Calculated properties

AgCu3Au2Sn2 [Amm2, #38] / GGA-PBEsol (remark: doubtful: it includes the strain energy of another functional's geometry) / ΔE_f 0.01 eV atom⁻¹
MoSTe, two-dimensional crystal, uniaxial strain of +1% parallel to the shortest primitive vector / GGA-PBE (remark: doubtful) / VBM depth below vacuum 5.80 eV
In4AlP5 [Imm2], -0.8% biaxial strain in the (100) plane / GGA-PBE / unit-cell parameter a 4.165 angstrom / lattice parameter b 20.56 angstrom / cell length c 5.809 angstrom / crystallographic density D_x 4.280 g/cm3 / average nearest-neighbour interatomic distance 2.488 angstrom / minimum first-shell coordination distance d_min of In 2.553 angstrom
ordered In0.5Ga0.5N [P3m1, #156], ε_[0001] = -1.2%, uniaxial / GGA-PBEsol / lowest zone-center optical phonon frequency (negative if imaginary) 106.1 cm⁻¹
CuAu-ordered InGaSb2 [P-4m2] / DFT-LDA / V/N 31.0 Å³/atom
ordered AlSe0.5S0.5 [P-6m2, #187], in the unit cell of Ga2SeS / PBE+D3(BJ) / computed E_g^dir 1.944 eV
PbSiC2 [P3m1] / GGA-PBEsol / ΔE_f 0.85 eV atom⁻¹
hafnium silicate [F-43m, #216] / PBE+rVV10L (remark: doubtful) / direction-averaged hole mass m_h (harmonic mean) 1.957 m₀
spinel tin nitride / GGA-PBE / ΔE_f 0.23 eV atom⁻¹
Mg2HfO4 [Imma, #74] / PBE0 / computed bandgap energy 6.69 eV
silver sulfide [Cmcm, #63], -2.4% equibiaxial strain in (001), other strain components zero / PW91 (remark: doubtful: it relaxed to a cell whose proportions differ from the given one's by over 8%) / computed bandgap energy 1.02 eV; vs measured: unstrained Ag2S (P21/c): band gap = 0.9 eV (300 K)
Bi2S2Te [I4_1md, #109] / HSE06@PBE / computed E_g^dir 1.841 eV
ordered Hf0.25Ti0.75O2 [Cmmm, #65], +3% equibiaxial strain in (100), other strain components zero / GLLB-SC / direction-averaged hole mass m_h (harmonic mean) 3.196 m₀
Si2Ge2SSe7 [Cm] / r2SCAN+rVV10 (remark: doubtful) / mean density of states in a window of roughly ±0.4 eV centred on E_F 0.162 states/eV per atom
ZrCo6Ge3Si3 [P-6m2, #187], (0001)-plane biaxial strain: +2% / GGA-PBEsol / strain along the (0001) plane normal -1.065 %
SiWO5 [Pm] / GW (G0W0@PBE) / computed E_g^dir 4.380 eV
MgPbO2, two-dimensional crystal / RPBE (remark: doubtful) / VBM depth below vacuum 4.27 eV
Cd6SSe2Te3 [P3m1, #156] / GLLB-SC / conduction-band effective mass 0.10 m₀
Bi2Se2Te, two-dimensional crystal, +1.6% in-plane biaxial strain / DFT-LDA / lowest zone-center optical phonon frequency (negative if imaginary) 44.10 cm⁻¹
SnSiGe2O8 [P-1, #2], (001)-plane biaxial strain: +0.5% / MS2 / V/N 9.7 Å³/atom
Pd [Fm-3m] / GGA-PBEsol / V/N 14.6 Å³/atom; vs measured: volume = 14.71 Å³/atom (diffraction)
2H-SnS2 [P-3m1] / PBE+D3 / computed E_g^dir 1.696 eV; vs measured: smallest direct gap = 2.88 eV (CdI2 type (C6), direct transition, optical absorption)
K4ZnP2 [C222_1, #20] / HSE06@PBE / computed E_g^dir 1.828 eV
La2S2Se [P-3m1, #164] / PBE+D3(BJ) / lowest zone-center optical phonon frequency (negative if imaginary) -41.68 cm⁻¹